{"compound": "strontium aluminate", "space_group": "#5", "method": "r2SCAN", "remark": "without LO-TO splitting", "top optical phonon [cm⁻¹]": 923}
{"compound": "rubidium aluminium sulfate", "space_group": "#164", "method": "r2SCAN", "remark": "has imaginary modes; without LO-TO splitting", "top optical phonon [cm⁻¹]": 1314}
{"compound": "TlAgThSe3", "space_group": "#63", "method": "r2SCAN+rVV10", "remark": "without LO-TO splitting", "top optical phonon [cm⁻¹]": 191}
{"compound": "TeSe2O6", "space_group": "#146", "method": "r2SCAN+rVV10", "remark": "has imaginary modes; without LO-TO splitting", "top optical phonon [cm⁻¹]": 803}
{"compound": "neodymium oxyfluoride", "space_group": "#62", "method": "r2SCAN", "remark": "without LO-TO splitting", "top optical phonon [cm⁻¹]": 535, "experimental value": "NdOF (R-3m): highest zone-centre phonon 431.6 cm⁻¹ (powder, 1.7 K, Raman)"}
{"compound": "B20 PdGa", "method": "r2SCAN", "remark": "without LO-TO splitting", "top optical phonon [cm⁻¹]": 231}
{"compound": "Ag2BeGeO4", "space_group": "I-4", "method": "r2SCAN", "remark": "without LO-TO splitting", "top optical phonon [cm⁻¹]": 809}
{"compound": "lead-tin yellow type I (Pb2SnO4)", "space_group": "#135", "method": "r2SCAN", "remark": "without LO-TO splitting", "top optical phonon [cm⁻¹]": 615}
{"compound": "SrYO(BO3)", "space_group": "Pnma", "method": "r2SCAN", "remark": "without LO-TO splitting", "top optical phonon [cm⁻¹]": 1331}
{"compound": "BaB2S4", "space_group": "P21/c", "method": "r2SCAN", "remark": "without LO-TO splitting", "top optical phonon [cm⁻¹]": 765}
{"compound": "CuAuSe2S2", "space_group": "#11", "method": "r2SCAN", "remark": "without LO-TO splitting", "top optical phonon [cm⁻¹]": 364}
{"compound": "CsC2N5", "space_group": "C2/c", "method": "r2SCAN", "remark": "without LO-TO splitting", "top optical phonon [cm⁻¹]": 2296}